hybrid DFT (HSE06) gives an iodine-for-bromine substitution (IBr) (4-fold site) in Li2CsBr3 (space group #115) (1 out of 24) a calculated largest spacing between adjacent energy levels near the Fermi level of 5.546 eV and a calculated energy gap between occupied and unoccupied states of 5.546 eV.
DSH predicts that a palladium-for-magnesium substitution (PdMg) in wolframite-type MoMgO4 (1 out of 4) has a calculated largest spacing between adjacent energy levels near the Fermi level of 3.893 eV, a calculated energy gap between occupied and unoccupied states of 3.893 eV, a total magnetic moment per cell of 2 Bohr magnetons and a maximum local spin moment of 1.496 Bohr magnetons. Experiment gives undoped MoMgO4 (C2/m) a band gap of 4.97 eV (single crystal, optical absorption edge).
DFT (r2SCAN) gives the neutral potassium vacancy (VK) (14-fold site) in Li2K2SSe (space group #99) (simulation box of 24 atoms) a calculated largest spacing between adjacent energy levels near the Fermi level of 3.467 eV and a calculated energy gap between occupied and unoccupied states of 0.000 eV.
hybrid DFT (HSE06) predicts that a palladium-for-titanium substitution (PdTi) (site 1 of 2) in Ti3La4O12 (space group #148) (1 out of 6) has a calculated largest spacing between adjacent energy levels near the Fermi level of 3.787 eV and a calculated energy gap between occupied and unoccupied states of 3.787 eV. When undoped Ti3La4O12 (R-3) is measured, the band gap is 3.95 eV (powder, diffuse reflectance onset).